Crystal; Space group; System; Theory; Remark; Result; experiment
FeMnO8S2; C2/m, No. 12; -; MACE-MPA-0 (machine-learned potential); -; B_0 57 GPa; -
S3Sb2; C2/m, No. 12; two-dimensional crystal, 1-layer-thick film; HSE06@PBE; -; calculated band gap 1.94 eV; bulk S3Sb2 (Pnma): band gap 1.62 eV
GeSiTiV; Pmm2, No. 25; -; DFT-PBEsol; -; average DOS within approximately ±0.4 eV of the Fermi level 0.686 states/eV per atom; -
AsIn5NP3; Imm2, No. 44; -; DFT-r2SCAN; doubtful: the gap is so narrow that the bands may be inverted; orientationally averaged effective hole mass (harmonic average) 0.064 mₑ; -
defect stannite In2Se4Zn; -; (101) slab, film thickness 5.2 Å; PBE+D3; -; E_vac − E_CBM 4.89 eV; -
Ge5PbSi4; Cm, No. 8; Pb_Si (q = 0) (site 4 of 4), vs. pure elements, 30 atoms/cell; LAK; doubtful: it includes the strain energy of another functional's geometry; ΔE_f 1.16 eV; -
CdS3Te3Zn5; P3m1, No. 156; V_Te (q = 0) (next to 4 Zn), 36-atom supercell; DFT-HSE06; -; "calculated width of the largest electronic gap close to E_F 0.615 eV; calculated ε(lowest unoccupied) − ε(highest occupied) 0.615 eV"; -
HfTi2; -; (100)-oriented film, approximately 7 Å thick, {111} in cubic notation, with niobium replacing the outermost titanium; DFT-r2SCAN; -; work function Φ 4.60 eV; -
B2 CoGa; -; (110) slab, film thickness 8.2 Å; LDA (VWN); -; calculated band gap 0.00 eV; -
BiNi2Sb; P-6m2, No. 187; -; DFT-PBEsol; -; volume 17.9 Å³ per atom; -
rutile GeO2; -; -; DFT-HSE06; -; calculated smallest direct gap 3.743 eV; band gap 4.68 eV (rutile, 10 K, optical absorption)
Ba6O3Pb4SSr6; Fmm2, No. 42; -; DFT-PBE; -; average DOS within approximately ±0.4 eV of the Fermi level 0.143 states/eV per atom; -
β-cristobalite O2Si; I-42d, No. 122; Ga_Si, +1% biaxial strain in the (001) plane, 1/8 doping; DFT (LDA); -; substitution energy 6.10 eV; -
O8Sn3Zn2; P6_3mc, No. 186; Bi_Zn (6-fold site), on 1 of 4 sublattice sites; PW91; doubtful: it includes the strain energy of another functional's geometry; substitution energy 1.34 eV; -
C2MoW; P-6m2, No. 187; (11-20) slab, film thickness 8.7 Å; DFT-PBEsol; -; average DOS within approximately ±0.2 eV of the Fermi level 0.432 states/eV per atom; -
GaSb; -; (110)-oriented film, around 9 angstroms thick, outermost antimony swapped out for phosphorus; HSE06@PBE; -; calculated smallest direct gap 0.851 eV; -